Computed values

Crystal & Symmetry & Case & Method & Remark & Result & experiment \\
\hline
Al₃Sc₂YN₆ & C2, no. 5 & - & DFT-LDA & doubtful: it includes the strain energy of another functional's geometry & formation energy from the elements -1.80 eV per atom & - \\
Cr3AgN & P-4m2 & - & rVV10 & - & net magnetization 0.00 μB per atom & - \\
GaCuAsBr & I2₁2₁2₁, no. 24 & -0.75% uniaxial strain along [100] & DFT (PBE) & - & atomic volume 24.9 Å3/atom & - \\
GeNi₂O₄ & I4̄2m, no. 121 & - & AM05 & - & atomic volume 12.6 Å3/atom & - \\
AlB2-type Ni₂Th & - & - & MACE-MPA-0 (machine-learned potential) & - & elastic stiffness coefficient c44 11.97 GPa; ν (Hill average) 0.451; longitudinal wave speed c_L in a polycrystal 3.422 km/s; speed of sound (shear waves, polycrystal) 1.021 km/s; θ_D from the mean sound velocity 131.4 K & - \\
In6GaP5As2 & I4mm & +1.6% biaxial strain in the (001) plane & DFT (r2SCAN) & - & out-of-plane strain normal to (001) -2.775 % & - \\
Al₃Zr₄C₆ & P6₃/mmc, no. 194 & +1.5% uniaxial strain along [0001] & DFT (r2SCAN) & - & cell length a 3.340 Å; lattice parameter c 33.54 Å; density 5.310 g/cc; mean nearest-neighbour distance 2.176 Å; min. C–1NN distance 1.928 Å; longest C–neighbour distance in the first coordination sphere 2.409 Å & - \\
BiScO3 & P4mm & - & DFT-LDA & doubtful: it includes the strain energy of another functional's geometry & formation energy from the elements -2.60 eV per atom & - \\
Li₃PS₄ & I4̄2m, no. 121 & - & DFT (PBE) & - & CBM effective mass 1.15 m0 & - \\
CrCdSTe & P3m1 & -0.5% uniaxial strain along [1-100] & DFT (PBE) & - & net magnetization 0.90 μB per atom & - \\
GaN & - & sheet & HSE06@PBE & - & computed direct band gap 3.854 eV & - \\
PtHfZrSe₆ & R3, no. 146 & - & DFT (PBE) & doubtful: it includes the strain energy of another functional's geometry & formation energy from the elements -0.99 eV per atom & - \\
TiCe₃O₈ & C2/m, no. 12 & - & DFT (PBEsol) & doubtful & CBM effective mass 4.28 m0 & - \\
ferroelectric TaLiO₃ & R3c, no. 161 & - & DFT (PBE) & - & atomic volume 10.9 Å3/atom & volume 10.56 Å³/atom (diffraction) \\
Cr₂LaKO₆ & P4/mmm, no. 123 & at 2 GPa & DFT-LDA & - & net magnetization 0.40 μB per atom & - \\
TaVO₄ & P4̄m2, no. 115 & - & DFT (PBEsol) & - & density 8.351 g/cc; mean nearest-neighbour distance 1.986 Å; cell length a 3.429 Å; lattice parameter c 5.005 Å; ⟨d⟩ from the V site to its 4 NNs 2.001 Å & - \\